DFT results

At the MACE-MPA-0 (machine-learned potential) level, orthorhombic Cs4CuAu2Ag intermetallic (Pmm2, No. 25) shows a bulk modulus of 12 GPa. According to PBEsol, chalcopyrite BeSiAs2 (I-42d, No. 122) has a bulk modulus of 82 GPa. At the SevenNet-l3i5 (machine-learned potential) level, monoclinic GdLaON (P2/m, No. 10) shows a bulk modulus of 153 GPa. At the PET-OMat-S (machine-learned potential) level, trigonal InAl3Sb2P2 (P3m1, No. 156) shows a bulk modulus of 57 GPa. At the PET-OMat-S (machine-learned potential) level, orthorhombic gallium aluminum antimonide (GaAlSb2) (Pmn21, No. 31) shows a bulk modulus of 46 GPa. At the SevenNet-0 (machine-learned potential) level, trigonal ScHf3N2S2 (P3m1, No. 156) shows a bulk modulus of 148 GPa. According to PBEsol, tetragonal strontium gold germanide (SrAuGe3) (I4mm, No. 107) has a bulk modulus of 75 GPa. At the PBEsol level, monoclinic Li2Ga2S3Se (C2, No. 5) shows a bulk modulus of 45 GPa. At the PBEsol level, orthorhombic MgSiO3 (magnesium metasilicate) (Ibam, No. 72) shows a bulk modulus of 124 GPa. Experimentally, MgSiO3 (perovskite, Pnma) has a bulk modulus of 258 GPa (powder, isothermal, pressure derivative assumed 4, static compression). At the PBEsol level, ZrNbMo (Imma) shows a bulk modulus of 175 GPa. At the PBEsol level, rhombohedral strontium palladium antimonide (SrPd2Sb) (R-3m, No. 166) shows a bulk modulus of 64 GPa. According to PBEsol, Sr2PdPtH8 (C2/m) has a bulk modulus of 42 GPa. At the PBEsol level, orthorhombic In3AlSb3As (Pmm2, No. 25) shows a bulk modulus of 48 GPa. At the PBEsol level, rhombohedral SrMgInZn intermetallic (R3m, No. 160) shows a bulk modulus of 35 GPa. According to rVV10, ZrTi3Te8 (R-3m) has a bulk modulus of 29 GPa. According to PET-OMAD-S (machine-learned potential), tetragonal CaLiBi intermetallic (I4/mmm, No. 139) has a bulk modulus of 31 GPa. At the SevenNet-l3i5 (machine-learned potential) level, hexagonal rhenium tin germanide (Re3SnGe2) (P6/mmm, No. 191) shows a bulk modulus of 156 GPa. According to PBEsol, NaAg3ZrSe4 (P-43m) has a bulk modulus of 36 GPa. According to MACE-MPA-0 (machine-learned potential), rhombohedral barium zinc silicide (BaZn2Si) (R-3m, No. 166) has a bulk modulus of 40 GPa. According to PBEsol, CdI2-type palladium ditelluride has a bulk modulus of 70 GPa. In the lab, PdTe2 (P-3m1) shows a bulk modulus of 102 GPa (trigonal CdI2 type, high-pressure X-ray diffraction). According to HSE06, tetragonal TiTaNb intermetallic (I4mm, No. 107) has a bulk modulus of 151 GPa. According to PET-OMAD-S (machine-learned potential), hexagonal ScTiIr intermetallic (P-62m, No. 189) has a bulk modulus of 135 GPa. At the PET-OMat-S (machine-learned potential) level, tetragonal zirconium tin germanide (Zr8SnGe3) (I4mm, No. 107) shows a bulk modulus of 111 GPa. At the PBEsol level, IrSiGe (Pmn21) shows a bulk modulus of 166 GPa.